rhombohedral barium bismuthate, biaxially strained by +2.25% in the (11-20) plane | LDA | atomic volume 17 Å^3/atom; vs experiment: unstrained BaBiO3 (R-3): volume 16.52 Å³/atom (diffraction)
As4Hf3ScTi4 in I4mm, No. 107 | MACE-MPA-0 (machine-learned potential) | bulk elastic modulus 146 GPa
BrHSTl2 in P21/m, No. 11, ε = +2% along [100], all other strain components zero | PBEsol | lowest q = 0 optical phonon frequency ν_opt (minus sign if imaginary) 25.21 1/cm | mean clamped-ion dielectric constant 6.926 | mean long-wavelength refractive index 2.632
Y4Au3Li in P4/mmm | HSE06 | atomic volume 24 Å^3/atom
La6LuScO2 in Fm-3m, +1% biaxial strain in the (001) plane, other dimensions held | r2SCAN (remark: without LO-TO splitting) | ω_max(Γ) 301 1/cm
MgLaCuP2 in P3m1 | OFR2 | formation energy from the elements -1.0 eV atom⁻¹
half-Heusler AsLiMg | LDA | atomic volume 19 Å^3/atom
Ge3SiSn4 in Cm, No. 8, ε_[001] = -0.5%, uniaxial | SevenNet-0+D3(BJ) (machine-learned potential) | elastic strain energy 0.077 meV atom⁻¹ | uniaxial stress (+ tensile, − compressive) -0.176 GPa
Al2AsGaIn2P4 in Imm2, No. 44 | r2SCAN | ε_s 11
Al4As2GaSb3 in R3m, No. 160 | r2SCAN | lowest q = 0 optical phonon frequency ν_opt (minus sign if imaginary) 40.66 1/cm
β-cristobalite-type germanium dioxide in I-42d, No. 122, (001) biaxial strain, ε_∥ = +3%, ε_⊥ = 0 | GW (G0W0 from r²SCAN) | theoretical VBM–CBM gap 6.8 eV; vs experiment: unstrained GeO2 (rutile, P42/mnm): band gap 4.68 eV
wurtzite ZnSe in P63mc, -0.5% uniaxial strain along [11-20] | PBEsol | theoretical direct band gap 1.261 eV; vs experiment: unstrained ZnSe (wurtzite, P63mc): band gap 2.8 eV (300 K, direct)
Fe3Ni2Pt in Cmmm, No. 65 | MACE-MPA-0 (machine-learned potential) | atomic volume 12 Å^3/atom
Au3Bi2CsK2 in R-3m, No. 166 | r2SCAN | lowest q = 0 optical phonon frequency ν_opt (minus sign if imaginary) 23.60 1/cm
Ge3O8Sn in R-3, No. 148 | HSE06 | atomic volume 9 Å^3/atom
In3GaS4 in R3m, on the lattice of In3GaSe4 | rVV10 (remark: without LO-TO splitting) | ω_max(Γ) 259 1/cm
Be3S2Se4Zn3 in Cm, No. 8 | PBEsol | lowest q = 0 optical phonon frequency ν_opt (minus sign if imaginary) 55.91 1/cm | mean clamped-ion dielectric constant 6.407 | mean long-wavelength refractive index 2.531
P2SeTeZr2 in Imm2, No. 44 | BEEF-vdW | formation energy from the elements -1.0 eV atom⁻¹
Ga3LaNi in I4mm, No. 107 | HSE06 | theoretical VBM–CBM gap 0.0 eV
GaInSe4Sr in I222, No. 23 | rMS-RPBEl | directional harmonic mean hole mass ⟨1/m_h*⟩⁻¹ 0.821 m_e
Mg2O6SrTe in R-3, No. 148 | mTASK | theoretical VBM–CBM gap 5.1 eV
Hg3Zn2Se5 in R3m | r2SCAN | lowest q = 0 optical phonon frequency ν_opt (minus sign if imaginary) 16.24 1/cm
Bi2Sc3Se in Immm, No. 71 | AM05 | density of states N(E) averaged over approximately E_F ± 0.2 eV 0.422 states/eV per atom
MgPb2Se4Sn in Pm, No. 6 | WC | theoretical direct band gap 1.212 eV